Computed values

Ag3Sb (Pmmn), neutral Ag vacancy (site 1 of 2), 32-atom cell / DFT-PBE / DOS near EF (about ±0.4 eV): 0.261 states/eV per atom
MoPtSe3Te (P3m1), neutral Te antisite on the Pt site, 24-atom cell / DFT (LDA) / DOS near EF (about ±0.4 eV): 0.444 states/eV per atom
Mo3N4W (P-6m2) / DFT (LDA) / DOS near EF (about ±0.4 eV): 0.391 states/eV per atom
Au2I2P3Te (Pm) / DFT-PBE / DOS near EF (about ±0.4 eV): 0.445 states/eV per atom
Cl3Zr (P63/mcm), neutral Zr vacancy, 24-atom cell / DFT (LDA) (remark: doubtful: the average over energy may be far from the value at the Fermi level itself, and can even change the other way) / DOS near EF (about ±0.4 eV): 0.015 states/eV per atom
NaSn2 (C2/m), neutral Sn vacancy (site 5 of 5), 24-atom cell / DFT-PBEsol / DOS near EF (about ±0.4 eV): 0.294 states/eV per atom
AlAs4Ga3 (Pm-3m), neutral As antisite on the Al site, 32-atom cell / DFT-PBE / DOS near EF (about ±0.4 eV): 0.489 states/eV per atom
Al10MoW (P312), substitutional Ga impurity at the Al site (site 5 of 5), 1 in 30 / DFT-PBE / DOS near EF (about ±0.4 eV): 0.198 states/eV per atom
face-centered cubic Ru / DFT-PBE / DOS near EF (about ±0.4 eV): 0.981 states/eV per atom
Ag2AlMg (Fm-3m), substitutional Au impurity at the Ag site, 1 in 16 / DFT (r2SCAN) / DOS near EF (about ±0.4 eV): 0.222 states/eV per atom
MoN4TaW2 (P3m1), neutral Mo antisite on the W site (site 1 of 2), 32-atom cell / revPBE / DOS near EF (about ±0.4 eV): 0.359 states/eV per atom
FeGa2Se4 (P-42m), neutral Se vacancy, 28-atom cell / DFT-PBE / DOS near EF (about ±0.4 eV): 0.359 states/eV per atom / near-EF spin polarization: 5.52 % / cell spin magnetic moment: 0.419 Bohr magnetons / maximum atom-resolved spin moment: 3.185 Bohr magnetons
Mn5Si3-type Si3Y5, substitutional Ge impurity at the Si site, 1 in 12 / DFT (r2SCAN) / DOS near EF (about ±0.4 eV): 0.550 states/eV per atom
KFeF3 (I4/mcm), neutral O interstitial, 30-atom cell / DFT-PBEsol / DOS near EF (about ±0.4 eV): 0.498 states/eV per atom / near-EF spin polarization: -99.00 % / cell spin magnetic moment: 26 Bohr magnetons / maximum atom-resolved spin moment: 3.514 Bohr magnetons
Ti5Ga3 (P63/mcm) / DFT-PBE / DOS near EF (about ±0.4 eV): 0.956 states/eV per atom
C2NbTa (P3m1), neutral H interstitial, 36-atom cell / DFT-PBEsol / DOS near EF (about ±0.4 eV): 0.398 states/eV per atom
CMoNTa (P3m1) / DFT-PBE / DOS near EF (about ±0.4 eV): 0.344 states/eV per atom
NbRu5Ti4 (P4/m), substitutional Hf impurity at the Ti site, 1 in 12 / DFT-PBEsol / DOS near EF (about ±0.4 eV): 0.441 states/eV per atom
CuMg6Sn (Amm2) / DFT (r2SCAN) / DOS near EF (about ±0.4 eV): 0.363 states/eV per atom
Mn3Ni2Si (Fd-3m) / DFT-PBEsol / DOS near EF (about ±0.4 eV): 0.759 states/eV per atom / near-EF spin polarization: -23.84 % / maximum atom-resolved spin moment: 3.207 Bohr magnetons
Co2IrNiSi4 (Pm), substitutional Cu impurity at the Co site (site 1 of 2), 1 in 8 / BLYP / DOS near EF (about ±0.4 eV): 0.322 states/eV per atom
L11 CuNi, substitutional Li impurity at the Ni site, 25% Li / DFT-PBE (remark: doubtful) / DOS near EF (about ±0.4 eV): 0.759 states/eV per atom
ZrMoS4 (P-6m2), neutral S-on-Mo antisite, 24-atom cell / GFN1-xTB (tight binding) (remark: doubtful: it relaxed to a cell whose proportions differ from the given one's by over 8%) / DOS near EF (about ±0.4 eV): 0.312 states/eV per atom
CHfN2Zr2 (P-3m1), substitutional P impurity at the C site, 1 in 4 / RPBE / DOS near EF (about ±0.4 eV): 0.301 states/eV per atom
HfTaC2 (R-3m), Sc substituting for Ta, 14.3% Sc / DFT-PBEsol / DOS near EF (about ±0.4 eV): 0.235 states/eV per atom
O3TiY (R3c) / DFT (r2SCAN) / DOS near EF (about ±0.4 eV): 0.341 states/eV per atom / maximum atom-resolved spin moment: 0.835 Bohr magnetons; vs measured: O3TiY (Pnma): ordered moment = 0.753 μB (for Ti, 2 K, neutron powder diffraction)
Sn2SiGe3 (P3m1), neutral O interstitial, 24-atom cell / DFT (r2SCAN) / DOS near EF (about ±0.4 eV): 0.039 states/eV per atom
AlB2-type ZrB2 (P6/mmm), Hf substituting for Zr, 1 in 8 / DFT (r2SCAN) / DOS near EF (about ±0.4 eV): 0.091 states/eV per atom
Co3NiSi8 (P-1) / DFT (LDA) / DOS near EF (about ±0.4 eV): 0.267 states/eV per atom
SnPtS2Se2 (P-3m1), neutral S interstitial, 24-atom cell / PBE+D3(BJ) / DOS near EF (about ±0.4 eV): 0.145 states/eV per atom
MoS4Ta (P-6m2), under -1% of biaxial strain in the (0001) plane / rSCAN (remark: doubtful) / DOS near EF (about ±0.4 eV): 0.319 states/eV per atom
C3Ge2Si5 (Cm) / DFT (r2SCAN) / DOS near EF (about ±0.4 eV): 0.155 states/eV per atom